Crystal & Symmetry & Case & Theory & Remark & Highest phonon wavenumber at q = 0 (without LO–TO splitting) [cm⁻¹] & experiment \\
\hline
ordered CdS$_{0.6}$Se$_{0.4}$ & I$\bar{4}$m2 & - & SevenNet-l3i5 (machine-learned potential) & without LO-TO splitting & 258 & - \\
HfRhPdAg & Pmmm & - & optPBE-vdW & without LO-TO splitting & 206 & - \\
K$_{2}$CaCdSb$_{2}$ & P$\bar{4}$m2 & ε_[100] = +1.2%, uniaxial & PBEsol & without LO-TO splitting & 208 & - \\
Ge3C & R3m & - & GFN1-xTB (tight binding) & without LO-TO splitting & 509 & - \\
Zn$_{7}$S$_{4}$Te$_{3}$ & R3m & - & PET-OMat-S (machine-learned potential) & without LO-TO splitting & 314 & - \\
rhombohedral KNbO$_{3}$ & R3m & - & PBEsol & without LO-TO splitting & 568 & highest zone-centre phonon 600 cm⁻¹ (A1(TO) frequency) \\
Cd2Hg3Te5 & R3m & -3% biaxial strain in the (0001) plane, other dimensions held & r2SCAN & without LO-TO splitting & 166 & - \\
NbAg$_{2}$ & P6/mmm & pressure: 12 GPa & PBEsol & without LO-TO splitting & 231 & - \\